crystal  symmetry  system  experiment  functional  formation energy per atom [eV/atom]
Ag3BiSe3  No. 161  -  -  r2SCAN+D4  -0.21
Ba2F6Mg  No. 139  -  -  r2SCAN0  -4.16
U2Mo  P6/mmm  -  -  GGA-PBE  0.04
GdAu  Cmcm  -  -  r2SCAN meta-GGA  -0.85
Ba2InO2N  Cmc21  -  -  r2SCAN meta-GGA  -1.78
LiEuF3  Pm-3m  -  -  r2SCAN meta-GGA  -3.69
Au3Se2Tl  No. 164  -  -  HSE06 hybrid DFT  -0.20
CdF3  No. 204  -  -  GGA-PBE  -1.51
Ag3Sb  No. 51  -  Ag3Sb (Pmm2): formation enthalpy 0.841 kJ/mol, or 0.002179 eV/atom (298.15 K, solid-state galvanic cell)  r2SCAN meta-GGA  0.08
B2FeIr4Ti3  No. 127  -  -  r2SCAN meta-GGA  -0.78
BeNNa  No. 131  -  -  r2SCAN+rVV10  -0.48
C5Ta4Zr  No. 166  -  -  r2SCAN meta-GGA  -0.77
Al2BeS3Se  No. 31  -  -  r2SCANh  -1.21
BaCrO2  Cmcm  -  -  r2SCAN+U  -2.40
KLi2Sb  Fm-3m  -  -  GGA-PBE  -0.50
NaCoMn2O6  Cm  -  -  GGA-PBE  -1.51
C2HfW  No. 194  non-spin-polarized  -  r2SCAN meta-GGA  -0.61
CoGeMn  No. 129  -  -  GGA-PBE  -0.13
Br4InK3  No. 160  -  -  r2SCAN+rVV10  -1.66
As2Ca3  No. 167  -  -  r2SCAN+rVV10  -1.32
F3Sb  No. 40  -  formation enthalpy -915.5 kJ/mol (orthorhombic, 298 K)  r2SCAN+D3  -2.49
LuNiSi  No. 189  -  -  r2SCAN meta-GGA  -0.76
NbV6Os  Pm-3  -  -  r2SCAN meta-GGA  -0.09
In3Pt4Rb3  No. 65  -  -  r2SCAN meta-GGA  -0.35